DFT results

formula & space group & case & functional & remark & result & expt. \\
\hline
Zr$_2$GaC & R3m, No. 160 & - & SG4 & - & N(E) within ~0.4 eV of E$_F$ 0.464 states/eV per atom & - \\
VIr$_2$Si$_3$ & R3m, No. 160 & - & mBEEF & - & N(E) within ~0.4 eV of E$_F$ 0.389 states/eV per atom & - \\
Nb$_2$Fe & I4/mmm, No. 139 & - & PBEsol & - & magnetic moment per atom 0.24 μ_B/atom & - \\
Ni2In3 & P-3m1 & - & LAK & doubtful: it includes the strain energy of another functional's geometry & heat of formation -0.13 eV per atom & formation enthalpy -104 kJ/mol (at 298 K) \\
Sc$_2$RuCu & Fm$\bar{3}$m, No. 225 & - & HSE06 & - & computed band gap E$_g$ 0.00 eV & - \\
NbCo2Ga & Fm-3m & - & MS1 & - & N(E) within ~0.4 eV of E$_F$ 0.270 states/eV per atom; spin polarisation of the electronic states near the Fermi level 65.78 %; highest spin moment of any atom 1.148 Bohr magnetons & - \\
VRuCoPt & Pmmm & - & PBEsol & - & N(E) within ~0.4 eV of E$_F$ 0.843 states/eV per atom & - \\
CoNiCuAl3 & Pmma & 2 + 2 superlattice & SOGGA & - & magnetic moment per atom 0.03 μ_B/atom & - \\
ordered GePoTe$_{0.5}$S$_{0.5}$ & Pm, No. 6 & superlattice period 1 + 1 & rev-vdW-DF2 & - & N(E) within ~0.4 eV of E$_F$ 0.316 states/eV per atom & - \\
CdSiO$_3$ (cadmium metasilicate) & Pm$\bar{3}$m, No. 221 & - & MACE-MPA-0 (machine-learned potential) & - & heat of formation -1.94 eV per atom & CdSiO3 (phase not stated): formation enthalpy -283.9 kcal/mol (298 K) \\
YAgGe & P6$_3$/mmc, No. 194 & - & HSE06 & - & mean atomic volume 21.4 Å^3/atom & - \\
Nb$_2$RuCo$_3$ & R$\bar{3}$m, No. 166 & - & PET-OMat-S (machine-learned potential) & - & heat of formation -0.13 eV per atom & - \\
Cd$_4$CoCu$_3$ & P4/mmm, No. 123 & - & HSE06 & - & N(E) within ~0.4 eV of E$_F$ 0.227 states/eV per atom; spin polarisation of the electronic states near the Fermi level -6.44 %; highest spin moment of any atom 1.988 Bohr magnetons & - \\
VWBC & Pmn21 & 1 + 1 superlattice & r²SCAN & - & heat of formation -0.07 eV per atom & - \\
AuRhO$_2$ & R$\bar{3}$m, No. 166 & - & RPA@r2SCAN & - & heat of formation -0.60 eV per atom & - \\
TiHfCN & C2/m, No. 12 & - & LDA & - & N(E) within ~0.4 eV of E$_F$ 0.309 states/eV per atom & - \\
Mn$_2$FeIr$_2$CoAlGa & Pmm2, No. 25 & superlattice period 1 + 1 & PBEsol & - & N(E) within ~0.4 eV of E$_F$ 0.672 states/eV per atom; spin polarisation of the electronic states near the Fermi level 81.14 %; highest spin moment of any atom 2.903 Bohr magnetons & - \\
ordered Ti$_3$Sn$_{0.5}$Ge$_{0.5}$N & Amm2, No. 38 & superlattice period 1 + 1 & OFR2 & - & N(E) within ~0.4 eV of E$_F$ 0.620 states/eV per atom & - \\
HfZrCN & P$\bar{6}$m2, No. 187 & superlattice period 2 + 2 & HSE06 & - & N(E) within ~0.4 eV of E$_F$ 0.222 states/eV per atom & - \\
ZrTiTe2 & P-6m2 & 2 + 2 superlattice & r²SCAN & - & mean atomic volume 22.8 Å^3/atom & - \\
Mg$_2$TiGeO$_6$ & Amm2, No. 38 & superlattice period 2 + 2 & r²SCAN & - & electron band mass 1.40 m₀ & - \\
ordered FeCo$_2$Al$_{0.5}$Ga$_{0.5}$ & P4/nmm, No. 129 & superlattice period 2 + 2 & r²SCAN & - & mean atomic volume 11.3 Å^3/atom & - \\
SrRhO & P4$_2$/mmc, No. 131 & - & r²SCAN & - & N(E) within ~0.4 eV of E$_F$ 0.667 states/eV per atom & - \\
HgGeS & Pmmn, No. 59 & - & PBEsol & - & a 3.506 Å; length of lattice vector b 5.291 Å; mass density 7.529 g/cm3; average nearest-neighbor distance 2.640 Å; average distance between S and its 4 nearest neighbours 2.541 Å & - \\
NbMoWAl & P4/mmm, No. 123 & superlattice period 2 + 2 & PBEsol & - & mean atomic volume 15.7 Å^3/atom & - \\
Cu3Au-type TiPt$_3$ & - & - & rev-vdW-DF2 & - & heat of formation -0.86 eV per atom & - \\
ordered CdTe$_{0.5}$S$_{0.5}$Se$_2$ & C2/m, No. 12 & superlattice period 1 + 1 & LDA & - & mean atomic volume 23.1 Å^3/atom & - \\
LaNbVSi2C & P4/mmm & 1 + 1 superlattice & PBEsol+DMFT & - & largest long-lived d-shell local moment in the paramagnetic state 0.464 Bohr magnetons; maximum equal-time d-shell moment 1.859 Bohr magnetons; QP mass enhancement 1.334 & - \\
InAl2NAsP & Pc & 2 + 2 superlattice & r²SCAN & - & mean atomic volume 19.4 Å^3/atom & - \\
ordered SnSe$_{0.5}$S$_{0.5}$ & Pm, No. 6 & superlattice period 1 + 1 & GW (G₀W₀@PBEsol) & - & computed band gap E$_g$ 0.56 eV & - \\
A15 Mo$_3$Ge & - & - & LAK & - & N(E) within ~0.4 eV of E$_F$ 0.490 states/eV per atom & - \\
Sn2CdGeSeSTe2 & Pm & 2 + 2 superlattice & HSE06 & - & N(E) within ~0.4 eV of E$_F$ 0.101 states/eV per atom & - \\